First-principles data

According to the Hubbard-I limit (on PBEsol, with multiplets scaled to measurement), ZnEu2O2Cl4 in P-4m2 has a CT energy (filled bands → 4f) of 3.02 eV and a Hubbard-I lanthanide valency of 3.
At the the Hubbard-I limit (on PBEsol, with multiplets scaled to measurement) level, KYbMg2O4 in P4/mmm shows a CT energy (filled bands → 4f) of 3.4 eV and a Hubbard-I lanthanide valency of 3.